Calculated properties

AgTe (Pnma); HSE06+D3; V/N 24.2 Å^3/atom [observed: volume = 25.74 Å³/atom (diffraction)]
fcc iridium; RPBE; V/N 14.7 Å^3/atom [observed: volume = 14.15 Å³/atom (diffraction)]
monoclinic rhodium monosilicide (P2₁/c, no. 14); r2SCAN+D3; V/N 12.9 Å^3/atom [observed: volume = 13.04 Å³/atom (diffraction)]
wolframite-type MnMoO4 (P2/c); r2SCAN0; spin moment per Mn atom 4.19 μB
orthorhombic Sr₂Co₂O₅ (strontium cobalt oxide) (Ima2, no. 46); revPBE+D3; V/N 13.1 Å^3/atom [observed: volume = 13.36 Å³/atom (diffraction)]
Ca4PrO(BO3)3 (Cm); RPBE; a-axis lattice constant 8.300 Å; unit-cell parameter b 16.369 Å; c 3.689 Å; lattice angle β 101.56 degrees [observed: a = 8.135, b = 16.067, c = 3.602 Å (295 K, powder XRD, on the paper's own axes)]
NdN (Fm-3m), on the r2SCAN structure; B3LYP (remark: 4f levels left out); calculated band gap 1.04 eV
CeIr2 (Fd-3m); RPBE; formation energy -0.78 eV atom⁻¹
triclinic ruthenium tetraphosphide; HSE06 hybrid DFT; calculated minimum direct band gap 2.17 eV [observed: band gap = 0.64 eV (h, triclinic, powder, 400 to 550 K, thermal gap, twice the resistivity activation energy, resistivity vs temperature)]
rock-salt ytterbium monotelluride; HSE06+D3; compression modulus 44 GPa [observed: bulk modulus = 46 GPa (powder, high-pressure X-ray diffraction)]
orthorhombic silicon(IV) sulfide (Ibam, no. 72); SCAN; a-axis lattice constant 5.689 Å; unit-cell parameter b 9.752 Å; c 5.537 Å [observed: a = 5.564 Å (structure determination, on the paper's own axes)]
L12 AuCu₃; r2SCAN+rVV10, corrected for spin-orbit coupling; formation energy -0.05 eV atom⁻¹ [observed: formation enthalpy = -28.45 kJ/mol (quoted from Orr)]
AlB2-type thorium disilicide; B3LYP; a-axis lattice constant 4.164 Å; c 4.221 Å [observed: a = 3.985, c = 4.22 Å (diffraction)]
B33 NiZr (Cmcm, no. 63); r2SCAN0; formation energy -0.36 eV atom⁻¹ [observed: formation enthalpy = -97.1 kJ/mol (powder, calorimetry)]
orthorhombic Cs₂AgVS₄ (cesium silver vanadium sulfide) (Fddd, no. 70); vdW-DF-cx; V/N 29.8 Å^3/atom [observed: volume = 30.87 Å³/atom (diffraction)]
pyrite-type manganese diselenide; HSE06+D3 (remark: D3 may have made this false); calculated minimum direct band gap 1.80 eV
beta-digallium triselenide, using the r²SCAN-relaxed structure; CAM-B3LYP; calculated band gap 4.61 eV [observed: band gap = 1.96 eV (β, 300 K, indirect, electroabsorption)]
β-dimagnesium silicide, using the r²SCAN-relaxed structure; r2SCAN with independent particles and HSE06's gap, at long wavelengths; index of refraction 3.63; birefringence 0.000 [observed: refractive index = 4 (at 550 nm, approximate value)]
LaAu2Ge2 (I4/mmm); HSE06 hybrid DFT; characteristic Debye temperature Θ 235 K
B2 MgY; r2SCAN0; a-axis lattice constant 3.823 Å [observed: a = 3.76 Å (CsCl type)]
cubic calcium titanium oxide (Pm3̄m, no. 221); MACE-MPA-0 (a learned potential that was trained on PBE), at its own relaxed structure and not DFT's; formation energy -3.02 eV atom⁻¹ [observed: CaTiO3 (Pnma): formation enthalpy = -397.4 kcal/mol, or -3.447 eV/atom]
orthorhombic FO₅PbSeV (Pbca, no. 61); r2SCAN+D4; V/N 14.4 Å^3/atom [observed: volume = 14.46 Å³/atom (293 K, diffraction)]
orthorhombic Ba₃Gd₂P₄S₁₆ (Pbcn, no. 60), using the r²SCAN-relaxed structure; B3LYP; calculated band gap 3.79 eV
orthorhombic calcium dibromide; GGA-PBEsol; V/N 31.8 Å^3/atom [observed: volume = 32.74 Å³/atom (diffraction)]
B2 CoTi (Pm3̄m, no. 221); vdW-DF3-opt2; magnetic moment 0.38 μB/atom
tetragonal trimanganese tetroxide (I4₁/amd, no. 141), at the r2SCAN+U geometry; G₀W₀@r2SCAN+U; calculated minimum direct band gap 2.61 eV
LiBaF3 (Pm-3m), on the r2SCAN structure; r2SCAN with independent particles and r2SCAN's gap, at long wavelengths; index of refraction 1.60; birefringence 0.000 [observed: refractive index = 1.5 (at 589 nm)]
monoclinic Ni₃Ta; LAK; magnetic moment 0.00 μB/atom
perovskite potassium trifluorozincate (Pm3̄m, no. 221); rev-vdW-DF2; effective isotropic shear modulus μ 36.4 GPa; aggregate Young's modulus 94.3 GPa; polycrystalline Poisson's ratio ν 0.296; c11 131 GPa; c12 49.6 GPa; c13 49.6 GPa [observed: shear modulus = 39.2 GPa (Voigt average of measured elastic constants), Poisson's ratio = 0.289 (cubic perovskite, 295 K, Hill average of measured single-crystal elastic constants, ultrasonic pulse), C11 = 134.5 GPa, C12 = 52.7 GPa]
C40 chromium disilicide (P6₂22, no. 180), using the r²SCAN-relaxed structure; RPA; binding energy per atom relative to free atoms 4.45 eV atom⁻¹
monoclinic B₅BaKO₉ (P2₁/c, no. 14), using the r²SCAN-relaxed structure; PBE0; calculated minimum direct band gap 7.58 eV
monoclinic BiGeRbS₄ (P2₁/c, no. 14); GGA-PBEsol; formation energy -0.66 eV atom⁻¹